Compound  Space group  Case  observed  Theory  Remark  Result
AsAuKRb  Ama2, orthorhombic  -  -  HSE06  -  E_f -0.54 eV atom⁻¹
Zn2PBr  I-42d  -0.5% uniaxial strain along [001]  -  HSE06  -  calculated bandgap 2.84 eV
Hf3LiAl2  P4/mmm  -  -  r2SCAN+SOC  -  E_f -0.12 eV atom⁻¹
Ta2WMoP4  Pmm2  -  -  MACE-MPA-0 (machine-learned potential)  -  volume 14.8 A^3/atom
C4CaN4PbS4  C2, monoclinic  -  -  r2SCAN+SOC  -  calculated lowest direct bandgap 2.760 eV
Au2Si5Sr2Zn  Amm2, orthorhombic  -  -  r2SCAN  doubtful  alloy formation enthalpy from the I4mm parent compounds SrAuZn3 and SrAuSi3 26.40 meV atom⁻¹
NbIrCo2  P4/mmm  -0.8% biaxial strain in the (110) plane  -  HSEsol  -  density of states within about 0.2 eV of the Fermi energy 0.305 states/eV per atom; mean Fermi velocity ⟨v_F⟩ 5.602 10⁵ m/s; E(ε) − E(0) 3.210 meV atom⁻¹; average of the two in-plane principal stresses (tension taken as positive) -5.314 GPa
HfZrS2Se2  Cm  +3% uniaxial strain along [010], other dimensions held  -  rVV10  -  calculated bandgap 0.69 eV
STe2Zr  P2_1/m, monoclinic  -  -  mBEEF  doubtful: it includes the strain energy of another functional's geometry  E_f -0.92 eV atom⁻¹
FeZnZr2  P4/mmm, tetragonal  -  -  TASK  -  calculated bandgap 0.00 eV
Rb2ClBr  P4/mmm  -  -  TPSS  -  volume 41.2 A^3/atom
CdZn4STe4  Imm2  -  -  AM05  doubtful: it includes the strain energy of another functional's geometry  E_f -0.45 eV atom⁻¹
MgCdZn2S4  I-4  -  -  rev-vdW-DF2  -  reciprocal of the direction-averaged inverse hole effective mass 0.420 m_e
GaISe  C2/m, monoclinic  -  -  HSE06+D3(BJ)  -  calculated bandgap 1.88 eV
BaF5La  C2/c, monoclinic  -  -  WC  -  calculated bandgap 6.77 eV
H4La4S2SeTe  C2/m, monoclinic  -  -  r2SCAN+D4  -  reciprocal of the direction-averaged inverse hole effective mass 0.760 m_e
NiSi2V2  Immm, orthorhombic  -  -  mBEEF  -  calculated bandgap 0.00 eV
BN  F-43m, cubic  -  volume 5.91 Å³/atom (diffraction)  r2SCAN  -  volume 5.9 A^3/atom
SrHfO3  R3c  on the lattice of CaHfO3  -  PBEsol  -  lowest optical phonon frequency at Γ (imaginary shown as negative) -86.90 1/cm; ε_∞ (isotropic average) 4.484; n_∞ (orientational average) 2.118; birefringence Δn (n_e − n_o) -0.001
cubic Laves phase Be2Cu  -  -  -  r2SCAN  -  E_f -0.15 eV atom⁻¹
Al3As2Sb  P3m1, trigonal  -  -  PET-OMAD-S (machine-learned potential)  -  C44 29.62 GPa; Poisson's ratio from the Hill-averaged bulk and shear moduli 0.271; empirical-model Hv 4.933 GPa; longitudinal acoustic velocity (polycrystalline average) 5.152 km/s; polycrystalline shear wave velocity 2.886 km/s; Debye temperature Θ_D from the average sound velocity 327.6 K
ordered Mg0.5Zn0.5BeSeS  P2, monoclinic  -  -  mBEEF  doubtful: the cell isn't fully relaxed  volume 19.1 A^3/atom
CaCs2Te2  Ibam, orthorhombic  -  -  r2SCAN+D3(BJ)-ATM  -  volume 49.6 A^3/atom
N4RuW3  P-3m1, trigonal  -  -  r2SCAN  -  E_f -0.12 eV atom⁻¹